Crystal; Space group; Case; Method; Remark; Result; measured
barium tritelluride(100); P4̄2₁m, No. 113; 15.8 Å thin film; GGA-PBE; -; valence band maximum below the vacuum level 4.21 eV; -
K₅AuAsP; P6₃mc, No. 186; -; revPBE; -; average volume per atom 36.1 Å3/atom; -
WTiC2; R-3m; (11-20) surface, 6.1 Å film; GGA-PBEsol; -; "mean nearest-neighbour (NN) spacing 2.053 Å; film thickness t from the outermost nuclear positions 4.627 Å; closest atom–atom distance 1.999 Å"; -
TiTaSi4; P21/m; (010) surface, 7.2 Å film; LDA; -; work function φ 4.40 eV; -
Hf3Ti3N4O6; Amm2; neutral O vacancy (next to 4 Ti), 48-atom cell, from the pure elements; SevenNet-0 (machine-learned potential); -; energy of formation 4.84 eV; -
Mo4SSe7; Cm; sheet, 1 layer; HSE06@PBE; doubtful; valence band maximum below the vacuum level 5.36 eV; -
HfNiSi₂; Pmn2₁, No. 31; -; MACE-MPA-0 (machine-learned potential); -; lowest Γ-point phonon frequency excluding acoustic modes (imaginary reported as negative) 83.15 cm⁻¹; -
HfTi3O8; Immm; -; HSE06+D3(BJ)-ATM; -; "calculated largest eigenvalue gap in the neighborhood of the Fermi level 3.522 eV; calculated gap between the highest occupied and lowest unoccupied levels 3.522 eV"; -
orthorhombic tin monosulfide; Pnma, No. 62; (100) biaxial strain, ε∥ = +2.4%; r2SCAN+rVV10; -; "calculated largest eigenvalue gap in the neighborhood of the Fermi level 1.531 eV; calculated gap between the highest occupied and lowest unoccupied levels 1.531 eV"; unstrained SnS (Pnma): band gap 1.1 eV
SnSe2; -; sheet; GGA-PBE; -; valence band maximum below the vacuum level 6.04 eV; -
LiCoAs; P4/nmm, No. 129; V_As⁰ defect, 24-atom simulation cell, with respect to the elemental phases; MACE-MPA-0 (machine-learned potential); -; energy of formation 2.87 eV; -
zincblende SiGe; F4̄3m, No. 216; -; GGA-PBEsol; -; length of lattice vector a 5.540 Å; -
TiSnSe; P3m1, No. 156; Cl_Se defect, substituted fraction x = 1/9; GGA-PBEsol; -; "length of lattice vector a 3.328 Å; c 6.348 Å; doped-site bond distance d_avg, averaged over the 3 nearest neighbours 2.391 Å; relative change in volume per atom -0.122 %"; -
CoCrS₂Br₂; Pmm2, No. 25; -; rev-vdW-DF2; -; formation energy per atom -0.72 eV/atom; -
Ge₂Sn(112̄0); P3̄m1, No. 164; H-terminated 6.3 Å slab; r²SCAN; -; CBM depth below vacuum 3.47 eV; -
rocksalt barium sulfide; -; V_S⁰ defect, sulfur-rich, 32 atoms/cell; MS2; doubtful: it includes the strain energy of another functional's geometry; energy of formation 4.75 eV; -
Sn₄S₅Se₃; R3m, No. 160; Nb_Sn defect (next to 3 S and 3 Se), substituted fraction x = 1/8; BLYP; doubtful: it includes the strain energy of another functional's geometry; ΔE_sub -1.63 eV; -
WSSe; P3m1, No. 156; As_S defect (site 2 of 4), substituted fraction x = 1/12; GFN1-xTB (tight binding); -; "calculated largest eigenvalue gap in the neighborhood of the Fermi level 0.687 eV; calculated gap between the highest occupied and lowest unoccupied levels 0.000 eV"; WSSe (P3m1): optical gap 1.84 eV (film, 1 layer, photoluminescence band centre)
hafnium(110); Fm3̄m, No. 225; 4.7 Å thin film; GGA-PBEsol; -; surface energy γ 1.94 J/m²; -
strontium; -; (101̄0) surface slab, around 7 angstroms thick, outermost strontium swapped out for barium; GGA-PBEsol; -; "mean nearest-neighbour (NN) spacing 4.114 Å; thickness d from the bottommost to the topmost atom 5.153 Å; minimum distance d_min from a substitution site to any atom in the rest of the slab 4.188 Å"; -
Co4Si3Ge; Im-3m; -; GGA-PBEsol; -; formation energy per atom -0.40 eV/atom; -
CaGa2Sb2; R-3m; (11-20) surface, 8.7 Å film; GGA-PBE; -; surface energy γ 0.55 J/m²; -
Ge₂SnN₄; Pm, No. 6; -; HSE06@PBE; -; calculated energy band gap 2.37 eV; -
Ru₅Ir; P6̄m2, No. 187; Ag_Ru defect (site 2 of 3), with 2.22% silver; GGA-PBEsol; -; "length of lattice vector a 2.700 Å; c 12.82 Å; doped-site bond distance d_avg, averaged over the 12 nearest neighbours 2.716 Å; relative change in volume per atom 0.366 %"; -
SnPb₃Te₄; Pm3̄m, No. 221; -; r2SCAN+rVV10; doubtful: the cell and its end members may not have kept one structure; mixing energy relative to SnTe and PbTe in the Fm3̄m structure 5.330 meV/atom; -
PbSnSSe; R3m, No. 160; Bi_Sn defect, substituted fraction x = 1/7; GGA-PBEsol; -; calculated gap between the highest occupied and lowest unoccupied levels 0.000 eV; -
ScAl₅N₆; C2/m, No. 12; -; GGA-PBEsol; -; "calculated largest eigenvalue gap in the neighborhood of the Fermi level 2.513 eV; calculated gap between the highest occupied and lowest unoccupied levels 2.513 eV"; -
AgGaO2; P3m1; (11-20) surface, 4.6 Å film; GGA-PBE; -; CBM depth below vacuum 4.80 eV; -
A7 antimony(112̄0); -; 13.1 Å thin film; GGA-PBE; -; work function φ 4.29 eV; Sb (rhombohedral, R-3m): work function 4.55 eV
InGa₂AlAs₄; Cm, No. 8; -; LDA; -; average volume per atom 23.5 Å3/atom; -
C15 TaCo2; Fd-3m; Zr substituting for Ta, 1 in 8; rSCAN; -; "density of states within about 0.4 eV of the Fermi energy 1.025 states/eV per atom; spin polarization near EF 1.35 %; maximum site-projected spin moment 1.386 μB"; -
Cs₂Nb₂I₃Br₃; Amm2, No. 38; Se_I defect (5-fold site), substituted fraction x = 1/9; GGA-PBE; doubtful: it includes the strain energy of another functional's geometry; ΔE_sub 0.43 eV; -